| crystal | space group | case | method | remark | result | experiment |
|---|---|---|---|---|---|---|
| zirconium titanate | Cmmm | biaxially strained by +2% in the (001) plane, cell otherwise fixed | PBE | - | hole mass (harmonic mean over directions) 2.575 m_e; energy relative to the unstrained cell 11.06 meV/atom; mean in-plane stress, positive in tension 7.484 GPa | - |
| Sr2MnFeO6 | P4/mmm | sheared by +2.25% between the [110] and [001] axes | PBEsol | - | magnetic moment 0.66 μB/atom | - |
| Ta4AsBr | P4mm | - | PBE | - | volume 20.8 Å³/atom | - |
| bismuth oxyselenide | I4/mmm | - | PBEsol | - | volume 18.2 Å³/atom | volume = 18.49 Å³/atom (diffraction) |
| CsReSe4 | I41/amd | - | PBE | without LO-TO splitting | highest zone-center phonon 326 cm-1 | - |
| CoNiCu | I4mm | -2% biaxial strain parallel to (100) | PET-OMat-S (machine-learned potential) | - | volume 10.9 Å³/atom | - |
| SiGe | Cm | - | LDA | - | theoretical band gap 0.40 eV | Si0.5Ge0.5 (alloy, amorphous): optical gap = 1.43 eV (film, hydrogenated a-Si,Ge:H, about 50 at.% Ge, magnetron sputtered, Tauc plot) |
| Pt4GeSi3 | Pm | ε_[010] = -1.6%, uniaxial | PBEsol | - | theoretical band gap 0.00 eV | - |
| Rb2Au2I5Cl | Cm | -1% biaxial strain parallel to (100) | r2SCAN | - | theoretical smallest direct gap 0.693 eV | - |
| pseudobrookite-type magnesium dititanate | - | -1% biaxial strain parallel to (001) | rigid-ion Morse (force field) | - | energy relative to the unstrained cell 2.603 meV/atom; mean in-plane stress, positive in tension -3.627 GPa | - |
| Ba2PbSnO6 | P4/mmm | -0.5% biaxial strain parallel to (001) | r2SCAN | - | volume 14.9 Å³/atom | - |
| TiNbAl4 | Amm2 | - | PBE | - | formation energy -0.34 eV/atom | - |
| TaCo2Cu | P3m1 | - | PW91 | doubtful: it includes the strain energy of another functional's geometry | formation energy 0.27 eV/atom | - |
| Sr2SnTiO6 | Pmm2 | - | SevenNet-0 (machine-learned potential) | - | formation energy -2.70 eV/atom | - |
| Ni2NH | P-4m2 | - | LDA | - | formation energy -0.07 eV/atom | - |
| SrCaHf2O6 | Cmmm | - | PBE+U | - | volume 13.7 Å³/atom | - |
| Nb2Cd3Sb4 | P-43m | - | PBEsol | - | volume 28.4 Å³/atom | - |
| Bi4NO4Br | C2/m | - | SevenNet-0 (machine-learned potential) | without LO-TO splitting | highest zone-center phonon 476 cm-1 | - |
| Ge3Hf3N8 | Pm | - | PBEsol | - | theoretical smallest direct gap 1.462 eV | - |
| infinite-layer CaCuO2 | - | - | r2SCAN | - | density of states within about 0.2 eV of the Fermi level 0.172 states/eV per atom; mean Fermi velocity 6.823 10⁵ m/s; shear modulus (Hill average) 74.18 GPa; Young's modulus (Hill average) 188.5 GPa; elastic constant C11 332.1 GPa; elastic constant C12 161.1 GPa | - |
| GeSnO2 | P4mm | - | optB88-vdW | - | lowest optical phonon at the zone centre (negative if imaginary) -58.25 cm⁻¹ | - |
| Pb2AlNbO6 | P4/mmm | - | HSE06@PBE | - | theoretical band gap 2.46 eV | - |
| TiMoS4 | P-6m2 | ε_[1-100] = -1.5%, uniaxial | rev-vdW-DF2 | - | mean transverse strain 0.327 % | - |
| rubidium triiodide | I4/mmm | - | PBE | doubtful: it relaxed to a cell whose proportions differ from the given one's by over 8% | density of states within about 0.2 eV of the Fermi level 1.006 states/eV per atom; mean Fermi velocity 3.818 10⁵ m/s; elastic constant C11 26.63 GPa; elastic constant C12 21.70 GPa; elastic constant C13 2.10 GPa; elastic constant C33 0.97 GPa | - |
| WV3Se7Te | P3m1 | at the lattice parameters of WMo3Se7Te | PBE+D3(BJ) | - | magnetic moment 0.22 μB/atom | - |
| Sc2InGaSe6 | R3 | - | r2SCAN | - | theoretical band gap 1.32 eV | - |
| B2NSb | C2/m | - | rev-vdW-DF2 | - | density 5.061 g/cm³; mean distance to the nearest neighbour 1.701 Å; lattice constant a 14.17 Å; lattice constant b 2.746 Å; lattice constant c 5.672 Å; β of the conventional cell 110.6 ° | - |
| MnP-type palladium monogermanide | - | - | PBEsol | - | volume 15.8 Å³/atom | volume = 15.75 Å³/atom (diffraction) |
| AlIn3N4 | Pm-3m | - | r2SCAN | - | Poisson's ratio (Hill average) 0.251; longitudinal speed of sound in a polycrystal 6.924 km/s; transverse speed of sound in a polycrystal 3.992 km/s; elastic Debye temperature 580.4 K | - |
| MnPtNi6 | P4/mmm | - | PBEsol | - | formation energy -0.06 eV/atom | - |
| MgCdZn2Te4 | Pm | - | PET-OMAD-S+D3(BJ) (machine-learned potential) | - | volume 29.6 Å³/atom | - |
| Ag2MgHgAs2S6 | P1 | +1.5% uniaxial strain along [100] | PBEsol | - | theoretical smallest direct gap 1.296 eV | - |